Computed values

DFT-PBEsol gives L12 Fe3Pd [Pm-3m] (remark: without LO-TO splitting) a maximum zone-center phonon frequency (no LO-TO splitting) of 290 cm-1.
SevenNet-0 (machine-learned potential) gives a sheet of WTe2 (-1% biaxial strain in its plane) a strain energy E_s of 1.617 meV/atom and a mean normal membrane stress (tension positive) of -0.720 N/m.
PET-MAD-S 1.6 (machine-learned potential) gives YSc2In2N5 [Imm2] (-0.8% biaxial strain in the (001) plane) an atomic volume of 12.3 Å³ per atom.
DFT-r2SCAN gives CePdGa6 [P4/mmm] (-2% biaxial strain in the (100) plane) an atomic volume of 18.1 Å³ per atom.
MACE-MPA-0 (machine-learned potential) predicts that CdZn4O5 [Cm] (-0.8% biaxial strain in the (001) plane) has an atomic volume of 13.1 Å³ per atom.
DFT-PBE predicts that YScFe4 [F-43m] has an electronic density of states near the Fermi level (within about 0.2 eV) of 0.863 states/eV per atom, a spin polarization ratio near the Fermi energy of 9.29 % and a maximum site-projected spin moment of 1.819 Bohr magnetons.
GW (G0W0@PBE) predicts that CdZnF4 [Cmmm] has a calculated band gap of 6.02 eV.
DFT-PBE predicts that Ba3CdP2O [P4/mmm] (remark: doubtful) has a conduction-band effective mass of 0.46 m_0.
GW (G0W0@PBE) gives Mo2SSe2Te [P3m1] (-0.75% uniaxial strain along [0001]) a calculated smallest direct gap of 1.173 eV.
DFT-r2SCAN gives Ge3Si3N8 [P-6] a calculated band gap of 3.76 eV.
SCAN gives Ga8P3As5 [Amm2] (remark: doubtful: it includes the strain energy of another functional's geometry) a formation energy per atom of -0.40 eV per atom.
PW91 predicts that MnPdCoPt5 [Pmm2] has an atomic volume of 14.9 Å³ per atom.
DFT-PBEsol gives GaAlAs2 [Cm] (Cm order) (remark: doubtful: it includes the strain energy of another functional's geometry) a formation energy per atom of -0.36 eV per atom.
DFT-PBEsol gives MgCdZn2O4 [Cm] (-1.5% uniaxial strain along [010]) a first-shell Zn bond distance (max.) of 2.021 angstrom and a mean transverse strain ε_trans of 0.551 %.
rev-vdW-DF2 gives Si3H [P-3m1] an atomic volume of 18.1 Å³ per atom.
PET-OMAD-S+D3(BJ) (machine-learned potential) gives InGaAl2N4 [Pm] (+0.75% uniaxial strain along [100]) a strain energy E_s of 0.594 meV/atom and an axial stress under uniaxial loading (tensile positive) of 2.187 GPa.
PET-MAD-S 1.6+D3(BJ) (machine-learned potential) predicts that zirconium tetrachloride [P2/c] (+2.4% uniaxial strain along [100], other dimensions held) has a strain energy E_s of 0.964 meV/atom and an axial stress under uniaxial loading (tensile positive) of 0.419 GPa.
PET-OMat-S (machine-learned potential) gives Pd5Al3 [Pbam] an atomic volume of 14.6 Å³ per atom.
DFT-PBEsol gives Nb4AsP3 [Cc] (Cc order with 50% unlike pairs) a calculated band gap of 0.00 eV.
SevenNet-l3i5 (machine-learned potential) predicts that Cs6S2ICl [P-6m2] (remark: without LO-TO splitting) has a maximum zone-center phonon frequency (no LO-TO splitting) of 223 cm-1.
Experiment gives Y (P63/mmc) at ambient pressure a volume of 33.79 Å³/atom (diffraction). MEAM (force field) gives hcp yttrium (at 6 GPa) an atomic volume of 29.8 Å³ per atom.
DFT-PBE predicts that GeSi2O6 [C222] (-0.8% uniaxial strain along [001]) (remark: doubtful: the differences between the cells may be largely numerical noise or rounding) has a m_h* (harmonic average over directions) of 2.857 m_0.
DFT-PBEsol predicts that PbSi5C6 [P31m] (remark: doubtful) has a conduction-band effective mass of 0.38 m_0.
rSCAN gives a sheet of NiSnO2Cl2 (-0.75% uniaxial strain along a shortest lattice vector) (remark: doubtful) an ionisation energy of 4.70 eV.